Calculated properties

SevenNet-l3i5 (machine-learned potential) run on ordered Cd0.2Hg0.8Se0.2Te0.8 (space group R3m, no. 160) (remark: without LO-TO splitting) finished: highest Γ-point phonon frequency = 164 cm^-1
GGA-PBEsol run on Ca2Sc2Si2O (space group I4/mmm) (remark: without LO-TO splitting) finished: highest Γ-point phonon frequency = 472 cm^-1
GGA-PBEsol run on Si3Ge5 (space group Pmm2) (remark: without LO-TO splitting) finished: highest Γ-point phonon frequency = 468 cm^-1
GGA-PBEsol run on NiRuTaW (space group Pmmm, no. 47) (remark: without LO-TO splitting) finished: highest Γ-point phonon frequency = 238 cm^-1
PET-MAD-S 1.6+D3(BJ) (machine-learned potential) run on As5In6P (space group P3m1, no. 156) (remark: without LO-TO splitting) finished: highest Γ-point phonon frequency = 313 cm^-1
GGA-PBEsol run on ordered In0.2Ga0.8P0.4Sb0.6 (space group R3m, no. 160) (remark: without LO-TO splitting) finished: highest Γ-point phonon frequency = 347 cm^-1
SevenNet-l3i5 (machine-learned potential) run on Bi2S6Sr (space group P-31m, no. 162), +2% uniaxial strain parallel to [1-100] (remark: without LO-TO splitting) finished: highest Γ-point phonon frequency = 263 cm^-1
r²SCAN run on In2NiZr3 (space group P-3m1, no. 164) (remark: without LO-TO splitting) finished: highest Γ-point phonon frequency = 214 cm^-1
MACE-MPA-0 (machine-learned potential) run on CaCuMg (space group P4/nmm, no. 129) (remark: without LO-TO splitting) finished: highest Γ-point phonon frequency = 255 cm^-1
GGA-PBEsol run on ordered Y2In1.5Ga0.5Se (space group Pm, no. 6), +0.8% uniaxial strain parallel to [010] (remark: without LO-TO splitting) finished: highest Γ-point phonon frequency = 231 cm^-1
HSE06 run on Al3Ru2 (space group I4/mmm, no. 139), biaxial ε∥ = -4.5%, (110) plane (remark: without LO-TO splitting) finished: highest Γ-point phonon frequency = 477 cm^-1
r²SCAN run on CeFeGe3 (space group I4mm, no. 107), at p = 7.5 GPa (remark: without LO-TO splitting) finished: highest Γ-point phonon frequency = 355 cm^-1
r²SCAN run on BeCd2S2Te (space group P3m1, no. 156) (remark: without LO-TO splitting) finished: highest Γ-point phonon frequency = 498 cm^-1
r2SCAN+D3(BJ)-ATM run on orthorhombic perovskite LaO3Y, at p = 6 GPa (remark: without LO-TO splitting) finished: highest Γ-point phonon frequency = 644 cm^-1
r²SCAN run on kesterite-type Cu2S4SnZn (remark: without LO-TO splitting) finished: highest Γ-point phonon frequency = 344 cm^-1; vs expt.: highest zone-centre phonon = 352 cm⁻¹ (single crystal, polarised Raman scattering)
PET-OMat-S (machine-learned potential) run on NiV5 (space group P2/m, no. 10) (remark: without LO-TO splitting) finished: highest Γ-point phonon frequency = 290 cm^-1
r2SCAN+D3(BJ) run on S2Se4SnZr2 (space group P3m1, no. 156) (remark: without LO-TO splitting) finished: highest Γ-point phonon frequency = 328 cm^-1
SevenNet-0 (machine-learned potential) run on AlAsBa2O6 (space group Fm-3m, no. 225) (remark: without LO-TO splitting) finished: highest Γ-point phonon frequency = 647 cm^-1
GGA-PBEsol run on Hf2Pb (space group I4/mmm, no. 139) (remark: without LO-TO splitting) finished: highest Γ-point phonon frequency = 144 cm^-1
PET-MAD-S 1.6 (machine-learned potential) run on La4Ru4Si3Ge (space group I4mm), at 1.5 GPa (remark: without LO-TO splitting) finished: highest Γ-point phonon frequency = 327 cm^-1
PET-OMat-S (machine-learned potential) run on BaSSe2 (space group P-421m, no. 113), -3% uniaxial strain parallel to [100] (remark: without LO-TO splitting) finished: highest Γ-point phonon frequency = 351 cm^-1
r²SCAN run on hexagonal B2Hf (remark: without LO-TO splitting) finished: highest Γ-point phonon frequency = 816 cm^-1
MACE-MPA-0 (machine-learned potential) run on ordered LiGa0.5Al0.5O2 (space group I-4, no. 82) (remark: without LO-TO splitting) finished: highest Γ-point phonon frequency = 696 cm^-1
r2SCAN+D3(BJ)-ATM run on ordered K0.5Rb0.5HF2 (space group I422, no. 97), at p = 2 GPa (remark: without LO-TO splitting) finished: highest Γ-point phonon frequency = 1424 cm^-1
GGA-PBEsol run on BiIn2Ni4SbTi4 (space group I-4, no. 82), -1.5% biaxial (001) strain at constant perpendicular cell length (remark: without LO-TO splitting) finished: highest Γ-point phonon frequency = 282 cm^-1
GGA-PBEsol run on ordered Ga0.4In0.4Al0.2N (space group R-3m, no. 166), lattice parameters set to Sc2In2AlN5 values (remark: without LO-TO splitting) finished: highest Γ-point phonon frequency = 597 cm^-1
GGA-PBEsol run on GeLi4Pd4 (space group I4/mmm, no. 139) (remark: without LO-TO splitting) finished: highest Γ-point phonon frequency = 448 cm^-1
PET-OMAD-S (machine-learned potential) run on AlGeMg2P (space group P21/m, no. 11) (remark: without LO-TO splitting) finished: highest Γ-point phonon frequency = 402 cm^-1
r²SCAN run on AgBiCl8Cr2 (space group I422, no. 97) (remark: not the ground state; without LO-TO splitting) finished: highest Γ-point phonon frequency = 305 cm^-1
r²SCAN run on Al2GeTe (space group I-42d, no. 122), sheared by +0.75% between the [100] and [001] axes (remark: without LO-TO splitting) finished: highest Γ-point phonon frequency = 387 cm^-1
MACE-MPA-0 (machine-learned potential) run on YSbO4 (space group I41/a) (remark: without LO-TO splitting) finished: highest Γ-point phonon frequency = 697 cm^-1
r²SCAN run on Al3BNi8 (space group P422, no. 89) (remark: without LO-TO splitting) finished: highest Γ-point phonon frequency = 597 cm^-1